First-principles data

Task: estimate the DFT-PBEsol result for rhombohedral BiScO3 (space group R-3) (pressurized to 2 GPa).
Answer: atomic volume 13.4 Å^3/atom
In the lab, BiScO3 (C2) at ambient pressure shows a volume of 13.73 Å³/atom (diffraction).

Q: What does DFT-r2SCAN give for tetragonal Al3Ru4Mo (space group P4/mmm)?
A: The atomic volume is 13.6 Å^3/atom.

Q: What does r2SCAN+rVV10 give for Zr3ZnC (space group Pm-3m)?
A: The atomic volume is 18.2 Å^3/atom.

Task: estimate the MS2 result for AlB2-type VB2 (space group P6/mmm).
Answer: atomic volume 7.8 Å^3/atom
Measurements on VB2 (P6/mmm) find a volume of 7.82 Å³/atom (diffraction).

Task: estimate the r2SCAN+D3(BJ)-ATM result for hexagonal BiNaK2 (space group P63/mmc) ((0001)-plane biaxial strain: -3%).
Answer: atomic volume 36.7 Å^3/atom

Q: What does rigid-ion Morse (force field) give for rhombohedral BaTiO3 (space group R3m) (+0.75% uniaxial strain along [11-20]) (remark: doubtful)?
A: The atomic volume is 12.9 Å^3/atom.
In the lab, unstrained BaTiO3 (R3m) shows a volume of 12.84 Å³/atom (diffraction).

Q: What does rev-vdW-DF2 give for hexagonal AlSc3C (space group P63/mmc)?
A: The atomic volume is 18.3 Å^3/atom.

Task: estimate the DFT (LDA) result for tetragonal HgPb2ZnS4 (space group P-42m).
Answer: atomic volume 27.4 Å^3/atom

Task: estimate the HSE12s result for Sc2CSe (space group P63/mmc).
Answer: atomic volume 16.3 Å^3/atom

Q: What does PET-MAD-S 1.6 (machine-learned potential) give for hexagonal CoAuO2 (space group P63/mmc)?
A: The atomic volume is 10.9 Å^3/atom.

Q: What does DFT-PBEsol give for HfTiAu2 (space group P4mm) (-0.75% biaxial strain in the (001) plane)?
A: The atomic volume is 17.5 Å^3/atom.

Q: What does PET-OMat-S (machine-learned potential) give for beta-Pt2Si?
A: The atomic volume is 14.9 Å^3/atom.
Experiment gives Pt2Si (I4/mmm) a volume of 15.49 Å³/atom (diffraction).